compound, space group, case, observed, method, remark, result
gallium indium nitride Ga2InN3, No. 164, uniaxial strain ∥ [11-20]: -1%, -, LDA, doubtful: the gap is so narrow that the bands may be crossed or inverted, computed band gap 0.1 eV
zirconium cobalt germanide ZrCo6Ge6, No. 191, (0001) in-plane biaxial strain of -1.5%, -, PBE, -, strain normal to the (0001) plane 0.817 %
ZnGeI4, -, 2D form, -, HSE06, -, electron affinity 3.6 eV
zinc-blende ZnSe, No. 216, -, "shear modulus 28.9 GPa (polycrystal, ultrasonic pulse-echo overlap), Young's modulus 70.3 GPa, C11 82.8 GPa, C12 50.6 GPa (298 K), C44 44.1 GPa (cubic ZnS structure)", PBEsol, -, shear modulus (Hill average) 28.78 GPa; Young's modulus (Hill average) 75.25 GPa; elastic constant C11 88.93 GPa; elastic constant C12 53.04 GPa; elastic constant C44 39.51 GPa
cubic perovskite BaSnO3, -, -, "shear modulus 99.9 GPa (polycrystal, 95% dense, ultrasonic pulse-echo), Young's modulus 244 GPa (powder, ultrasonic pulse-echo), Poisson's ratio 0.22 (cubic, ceramic, 298 K, about 95% dense, derived from measured E and G)", rigid-ion Morse (force field), -, shear modulus (Hill average) 92.21 GPa; Young's modulus (Hill average) 230.6 GPa; elastic constant C11 267.1 GPa; elastic constant C12 97.48 GPa; elastic constant C44 97.47 GPa; Poisson's ratio (Hill average) 0.251
Li6SbBi, R-3m, "+1% biaxial strain in the (0001) plane, other dimensions held", -, r2SCAN, -, computed smallest direct gap 1.614 eV
ZrAsBr, -, "sheet, +1.2% uniaxial strain in its plane, at right angles to a shortest lattice vector", -, LDA, -, computed band gap 1.6 eV
delafossite PtCoO2, -, -, "a = 2.82, c = 17.8 Å (delafossite)", PBE, -, lattice constant a 2.853 Å; lattice constant c 17.93 Å; density 11.28 g/cm³; mean distance to the nearest neighbour 1.939 Å
GeSi4C4Sn, No. 44, (001) in-plane biaxial strain of -1%, -, LDA, doubtful, energy relative to the unstrained cell 2.482 meV/atom
intermetallic Ta3Ir2Co6Al, No. 8, -, -, r2SCAN, -, density of states within about 0.4 eV of the Fermi level 1.058 states/eV per atom
strontium palladium arsenide SrPd2As2, No. 139, 4 GPa, -, WC, -, density of states within about 0.2 eV of the Fermi level 0.353 states/eV per atom
KLaTi2O6, P4/mmm, -, -, PBE, -, formation energy -3.1 eV/atom
lead cadmium sulfide PbCdS2, No. 166, -, -, r²SCAN0, -, computed smallest direct gap 2.582 eV
sodium lithium selenide NaLi3Se2, No. 67, -, -, PBEsol, -, formation energy -0.9 eV/atom
potassium lithium gadolinium chloride K2LiGdCl6, No. 225, -, -, PBE+U, -, net magnetic moment 0.7 μB/atom
PdAs2O6, No. 162, using the NiAs2O6 cell parameters, -, PET-OMat-S (machine-learned potential), -, elastic constant C44 65.74 GPa; Poisson's ratio (Hill average) 0.331; longitudinal speed of sound in a polycrystal 7.000 km/s; transverse speed of sound in a polycrystal 3.522 km/s; elastic Debye temperature 541.8 K